First-principles data

PET-OMat-S (machine-learned potential) gives MgCd2SSe2 [P3m1] (remark: without LO-TO splitting) a maximum zone-center phonon frequency (no LO-TO splitting) of 261 1/cm.

LDA predicts that Br6HgLaTl [#149] (at 1 GPa) (remark: without LO-TO splitting) has a maximum zone-center phonon frequency (no LO-TO splitting) of 173 1/cm.

PET-OMAD-S (machine-learned potential) gives CdGa4Sb4Se [#160] (remark: without LO-TO splitting) a maximum zone-center phonon frequency (no LO-TO splitting) of 236 1/cm.

r2SCAN predicts that NbB2 [P63/mmc] (remark: without LO-TO splitting) has a maximum zone-center phonon frequency (no LO-TO splitting) of 865 1/cm.

r2SCAN predicts that Au2S4SiZn [#31] (remark: without LO-TO splitting) has a maximum zone-center phonon frequency (no LO-TO splitting) of 515 1/cm.

Experiment gives Ga2O3 (beta, monoclinic, C2/m) at ambient pressure a highest zone-centre phonon of 767.3 cm⁻¹ (293 K, polarized micro-Raman). r2SCAN gives Ga2O3 [Ia-3] (at 1.5 GPa) (remark: without LO-TO splitting) a maximum zone-center phonon frequency (no LO-TO splitting) of 731 1/cm.

r2SCAN predicts that Al2BGaN4 [#121] (-2% biaxial strain in the (001) plane) (remark: without LO-TO splitting) has a maximum zone-center phonon frequency (no LO-TO splitting) of 823 1/cm.

MEAM (force field) gives L10 CoPt [#123] (-2.4% uniaxial strain along [110]) (remark: without LO-TO splitting) a maximum zone-center phonon frequency (no LO-TO splitting) of 222 1/cm.

In the lab, unstrained Li2O (antifluorite, Fm-3m) shows a highest zone-centre phonon of 520 cm⁻¹ (powder, Raman spectroscopy). r²SCAN+D3(BJ)-ATM predicts that Li2O [Fm-3m] (+1.6% biaxial strain in the (110) plane) (remark: without LO-TO splitting) has a maximum zone-center phonon frequency (no LO-TO splitting) of 550 1/cm.

PET-OMat-S (machine-learned potential) gives Hg4MgSTe4 [#119] (at 6 GPa) (remark: without LO-TO splitting) a maximum zone-center phonon frequency (no LO-TO splitting) of 297 1/cm.

r2SCAN gives Li2Na2O4Ti [#12] (on the lattice of Na2Li2HfO4) (remark: without LO-TO splitting) a maximum zone-center phonon frequency (no LO-TO splitting) of 618 1/cm.

GFN1-xTB (tight binding) gives Sn3Si7 [I-4m2] (remark: without LO-TO splitting) a maximum zone-center phonon frequency (no LO-TO splitting) of 435 1/cm.

PBEsol predicts that Ge4SSe2Te [C2/m] (remark: without LO-TO splitting) has a maximum zone-center phonon frequency (no LO-TO splitting) of 184 1/cm.

LDA gives L12 NbRh3 (-3% biaxial strain in the (111) plane) (remark: without LO-TO splitting) a maximum zone-center phonon frequency (no LO-TO splitting) of 276 1/cm.

HSE06 gives Hf2InV [#123] (remark: without LO-TO splitting) a maximum zone-center phonon frequency (no LO-TO splitting) of 216 1/cm.

HSEsol predicts that MgMoO6Te [#149] (remark: without LO-TO splitting) has a maximum zone-center phonon frequency (no LO-TO splitting) of 750 1/cm.

PBEsol gives CoNi2Ga [P4/mmm] (remark: without LO-TO splitting) a maximum zone-center phonon frequency (no LO-TO splitting) of 286 1/cm.

r2SCAN predicts that AsCdLuS [#160] (remark: without LO-TO splitting) has a maximum zone-center phonon frequency (no LO-TO splitting) of 285 1/cm.

HSE06 predicts that O6P2Pd [#53] (+1.5% uniaxial strain along [100]) (remark: without LO-TO splitting) has a maximum zone-center phonon frequency (no LO-TO splitting) of 1224 1/cm.

SevenNet-l3i5 (machine-learned potential) predicts that CuSr [#166] (-3% uniaxial strain along [0001], other dimensions held) (remark: without LO-TO splitting) has a maximum zone-center phonon frequency (no LO-TO splitting) of 201 1/cm.

PBEsol predicts that AgAl2CuO4 [#187] (remark: without LO-TO splitting) has a maximum zone-center phonon frequency (no LO-TO splitting) of 809 1/cm.

r2SCAN predicts that RbScSbH [P3m1] (remark: without LO-TO splitting) has a maximum zone-center phonon frequency (no LO-TO splitting) of 1338 1/cm.

PET-OMAD-S (machine-learned potential) predicts that Al3As2GaP2 [#25] (remark: without LO-TO splitting) has a maximum zone-center phonon frequency (no LO-TO splitting) of 435 1/cm.

r2SCAN gives AuCuIn4 [P4/mmm] (remark: without LO-TO splitting) a maximum zone-center phonon frequency (no LO-TO splitting) of 163 1/cm.

EAM (force field) gives Ag3CuNi [#8] (at 4 GPa) (remark: without LO-TO splitting) a maximum zone-center phonon frequency (no LO-TO splitting) of 201 1/cm.

r2SCAN gives A15 PtV3 (remark: without LO-TO splitting) a maximum zone-center phonon frequency (no LO-TO splitting) of 273 1/cm.

r2SCAN gives Ru2WZn [#225] (at 2.5 GPa) (remark: without LO-TO splitting) a maximum zone-center phonon frequency (no LO-TO splitting) of 253 1/cm.

PBEsol predicts that AlGa4InN6 [#156] (remark: without LO-TO splitting) has a maximum zone-center phonon frequency (no LO-TO splitting) of 760 1/cm.

PET-OMat-S (machine-learned potential) gives Ti5VAu2 [P-4m2] (remark: without LO-TO splitting) a maximum zone-center phonon frequency (no LO-TO splitting) of 317 1/cm.

PBEsol gives Al2Cu2PdPtTi2 [#115] (remark: without LO-TO splitting) a maximum zone-center phonon frequency (no LO-TO splitting) of 319 1/cm.

GFN1-xTB (tight binding) predicts that CGe4Si [#156] (at 4.5 GPa) (remark: without LO-TO splitting) has a maximum zone-center phonon frequency (no LO-TO splitting) of 552 1/cm.

r2SCAN gives BaF6Mo [#166] (remark: without LO-TO splitting) a maximum zone-center phonon frequency (no LO-TO splitting) of 616 1/cm.